{"compound": "orthorhombic PdSe2", "space_group": "Pbca", "measured": "volume = 21.20 Å³/atom (diffraction)", "method": "RPBE", "remark": "it relaxed far from the starting structure", "volume [Å³/atom]": 36}
{"compound": "alpha-zirconium monosilicide", "measured": "volume = 17.41 Å³/atom (diffraction)", "method": "revTPSS", "volume [Å³/atom]": 17}
{"compound": "L12 TaRh₃", "measured": "volume = 14.38 Å³/atom (diffraction)", "method": "GGA-PBEsol", "volume [Å³/atom]": 14}
{"compound": "sanbornite (barium disilicate)", "measured": "volume = 15.05 Å³/atom (diffraction)", "method": "PBE+D3", "volume [Å³/atom]": 15}
{"compound": "NaInSe₂", "space_group": "R3̄m", "measured": "volume = 23.79 Å³/atom (diffraction)", "method": "MS2", "volume [Å³/atom]": 24}
{"compound": "B2 ScIr", "measured": "volume = 16.48 Å³/atom (diffraction)", "method": "HSE", "volume [Å³/atom]": 16}
{"compound": "cubic rubidium manganese fluoride", "method": "r²SCAN+rVV10", "volume [Å³/atom]": 15}
{"compound": "cesium carbonate", "space_group": "P2₁/c", "measured": "volume = 21.21 Å³/atom (diffraction)", "method": "AM05", "volume [Å³/atom]": 22}
{"compound": "monoclinic thallium gallium diselenide", "space_group": "C2/c", "measured": "volume = 28.00 Å³/atom (diffraction)", "method": "LDA", "volume [Å³/atom]": 26}
{"compound": "BaGa2Ge2O8", "space_group": "P21/c", "measured": "volume = 15.61 Å³/atom (diffraction)", "method": "RPBE", "volume [Å³/atom]": 17}
{"compound": "dioptase (CuSiO₃·H₂O)", "measured": "volume = 9.34 Å³/atom (diffraction)", "method": "BLYP", "volume [Å³/atom]": 11}
{"compound": "NaCl-type thorium monocarbide", "method": "HSE", "volume [Å³/atom]": 19}
{"compound": "β-uranium trioxide", "measured": "UO3 (Pm-3m): volume = 17.82 Å³/atom (diffraction)", "method": "MACE-MPA-0 (a learned potential that was trained on PBE), at its own relaxed structure and not DFT's", "remark": "in space group P2_1/m", "volume [Å³/atom]": 16}
{"compound": "barium zinc tungstate", "space_group": "Fm3̄m", "measured": "volume = 13.37 Å³/atom (diffraction)", "method": "MS2", "volume [Å³/atom]": 13}
{"compound": "B2 TiRu", "space_group": "Pm3̄m", "measured": "volume = 14.47 Å³/atom (diffraction)", "method": "PBE+D3", "volume [Å³/atom]": 14}
{"compound": "NdAlGe", "space_group": "I4₁md", "method": "vdW-DF3-opt2", "volume [Å³/atom]": 22}
{"compound": "B20 PtAl", "space_group": "P213", "method": "OFR2", "volume [Å³/atom]": 14}
{"compound": "antifluorite diberyllium boride", "space_group": "Fm3̄m", "measured": "volume = 8.49 Å³/atom (diffraction)", "method": "vdW-DF2", "volume [Å³/atom]": 8}
{"compound": "hcp holmium", "space_group": "P6₃/mmc", "measured": "volume = 31.12 Å³/atom (diffraction)", "method": "r²SCAN+rVV10", "volume [Å³/atom]": 31}
{"compound": "hexagonal yttrium disilicide", "measured": "volume = 17.71 Å³/atom (diffraction)", "method": "GGA-PBE", "volume [Å³/atom]": 19}
{"compound": "α-cesium chloride", "space_group": "Pm3̄m", "measured": "volume = 35.04 Å³/atom (diffraction)", "method": "GGA-PBE", "volume [Å³/atom]": 37}
{"compound": "beryllium aluminum silicate", "space_group": "P6/mcc", "measured": "volume = 11.64 Å³/atom (diffraction)", "method": "revTPSS", "volume [Å³/atom]": 12}
{"compound": "TiCoSn", "space_group": "F4̄3m", "measured": "volume = 18.08 Å³/atom (diffraction)", "method": "B3LYP", "volume [Å³/atom]": 18}
{"compound": "C15 HfV₂", "measured": "volume = 16.97 Å³/atom (diffraction)", "method": "r²SCAN", "volume [Å³/atom]": 17}